Simulation summary

TiS3 [P21/m]
functional: GW (G₀W₀@PBE)
remark: doubtful: the step to a band edge, which was taken from another method's bands, may not hold here
calculated bandgap: 0.9 eV
experimental value: band gap = 1.3 eV

tetragonal TiRh [P4/mmm], -3% (110) biaxial strain, out-of-plane dimension fixed
functional: revTPSS
calculated bandgap: 0.0 eV
experimental value: unstrained TiRh (phase not stated): band gap = 0 eV (a metal, no gap)

rhombohedral ordered Sc0.25Al0.25Ga0.5N [R3m], (0001)-plane biaxial strain: -0.8%
functional: DFT-PBE
calculated bandgap: 1.3 eV

cubic lanthanum aluminate [Pm-3m]
functional: DFT-r2SCAN
calculated bandgap: 4.0 eV
experimental value: LaAlO3 (perovskite, R-3c): band gap = 5.6 eV

Cd2I3Cl [R-3m]
functional: PBE+D3(BJ)
calculated bandgap: 1.9 eV

hexagonal AlB5N6 [P-6m2], at 1 GPa
functional: DFT (LDA)
calculated bandgap: 3.1 eV

LiI [P63mc], -1.2% biaxial strain in the (0001) plane
functional: HSE06@PBE
calculated bandgap: 5.3 eV
experimental value: LiI (P63mc): optical gap = 6.12 eV (film, exciton spectrum)

Os [P63/mmc], at 2.5 GPa
functional: LAK
calculated bandgap: 0.0 eV
experimental value: Os (P63/mmc) at ambient pressure: band gap = 0 eV (a metal, no gap)

hexagonal Lu3Sc5S [P-62m]
functional: r²SCAN+SOC
calculated bandgap: 0.0 eV

K2As2SnS6 [P-3], +1.5% uniaxial strain along [11-20], other dimensions held
functional: DFT-PBE
calculated bandgap: 0.9 eV
experimental value: K2As2SnS6 (P-3): optical gap = 1.89 eV (at an unstated temperature, by diffuse reflectance, on a powder)

trigonal GaAl2As3 [P3m1]
functional: GLLB-SC
calculated bandgap: 1.9 eV

trigonal ordered Ga0.75Al0.25N [P3m1], +1% [0001] uniaxial strain
functional: DFT (LDA)
calculated bandgap: 2.1 eV
experimental value: Ga0.75Al0.25N (alloy, P63mc): band gap = 3.95 eV (film, 106 nm, 300 K, spectroscopic ellipsometry)